Computed values

formula; symmetry; system; method; remark; result; measured
CaHfMnO₆Sr; #47; -; PBE; -; largest spin moment on one atom 2.666 μB; -
calcium chromium rhenium oxide (Ca₄CrRe₂O₁₂); #166; -; r2SCAN; -; net magnetic moment 0.1 μB per atom; -
HfWSe4; -; sheet; r2SCAN; -; density of states within about 0.2 eV of the Fermi level 0.506 states/eV per atom; -
SSeSn₃Te; #156; -; r2SCAN; -; "elastic constant C33 31.52 GPa; elastic constant C44 22.21 GPa; Poisson's ratio (Hill average) 0.271; longitudinal speed of sound in a polycrystal 3.159 km/s; transverse speed of sound in a polycrystal 1.771 km/s; elastic Debye temperature 192.4 K"; -
LiCaTiH6; F-43m; on the lattice of LiSrTiH6; WC; -; largest spin moment on one atom 0.506 μB; -
ordered Ta₀.₂₅Nb₀.₇₅Sb; #25; -; MACE-MPA-0 (machine-learned potential); -; "shear modulus (Hill average) 67.82 GPa; Young's modulus (Hill average) 176.5 GPa; Poisson's ratio (Hill average) 0.301; longitudinal speed of sound in a polycrystal 5.112 km/s; transverse speed of sound in a polycrystal 2.725 km/s; elastic Debye temperature 325.9 K"; -
HfNiSi; F-43m; at 4 GPa; PBE; doubtful; static dielectric constant 24; -
chromium sodium oxide (CrNaO₂); #166; at 10 GPa; PBEsol; -; "lattice constant a 2.922 Å; lattice constant c 18.28 Å; density 3.941 g/cm³; mean distance to the nearest neighbour 1.982 Å; mean distance from the Na site to its 2 nearest neighbours 2.054 Å"; CrNaO2 (R-3m) at ambient pressure: a = 2.975, c = 15.968 Å
chromium niobium carbide (CrNbC₂); #123; -; PET-OMat-S (machine-learned potential); -; elastic constant C44 95.48 GPa; -
ordered Ba₀.₅Sr₀.₅TiO₃; #123; -; LDA; -; mean electron effective mass 0.55 electron masses; -
C₂Ge₂Si₃Zr; #35; at 5 GPa; r2SCAN; -; density of states within about 0.2 eV of the Fermi level 0.208 states/eV per atom; -
CFKO₃Sr; #187; -; GLLB-SC; -; calculated band gap 8.8 eV; optical gap = 6.36 eV (single crystal, UV transmission cut-off wavelength)
sodium antimonide (NaSb); #194; started as wurtzite; PBE; doubtful: it includes the strain energy of another functional's geometry; energy relative to the P21/c structure 637.6 meV/atom; -
orthorhombic nickel germanide; #62; +2% uniaxial strain along [010], other dimensions held; PBE; -; "density of states within about 0.2 eV of the Fermi level 0.314 states/eV per atom; energy relative to the unstrained cell 3.054 meV/atom; uniaxial stress, positive in tension 3.551 GPa"; -
barium magnesium silver nitride (BaMgAgN); #216; -; PET-OMat-S (machine-learned potential); -; formation energy 0.4 eV per atom; -
L10 AuNi; -; spins alternating (100) planes; r2SCAN+rVV10; -; net magnetic moment 0.0 μB per atom; -
AlAsGa₂P₂; #156; -; GFN1-xTB (tight binding); -; "shear modulus (Hill average) 35.61 GPa; Young's modulus (Hill average) 90.39 GPa; elastic constant C11 120.5 GPa; elastic constant C12 42.61 GPa; elastic constant C13 34.50 GPa; elastic constant C33 123.4 GPa"; -
CdZnSeTe; R3m; -; LDA; without LO-TO splitting; highest zone-center phonon frequency 218 cm⁻¹; -
intermetallic MgPd₆Au; #123; -; EAM (force field); without LO-TO splitting; highest zone-center phonon frequency 335 cm⁻¹; -
Ti2CN; P4/mmm; on the lattice of Zr2CN; PBE; -; elastic Debye temperature 627.0 K; -
intermetallic Mn₃Ir; #194; +0.8% biaxial strain in the (11-20) plane; PBEsol; -; strain normal to the (11-20) plane -0.586 %; -
norsethite BaC₂MgO₆; #166; +0.75% biaxial strain in the (10-10) plane; PBE+D3; -; calculated smallest direct gap 4.179 eV; -
indium gallium aluminum phosphide (InGaAlP₃); #44; -; LDA; -; lowest optical phonon at the zone centre (negative if imaginary) 76.95 cm⁻¹; -
TiSiO₄ (titanium orthosilicate); #216; -; r2SCAN; -; mean electron effective mass 3.94 electron masses; -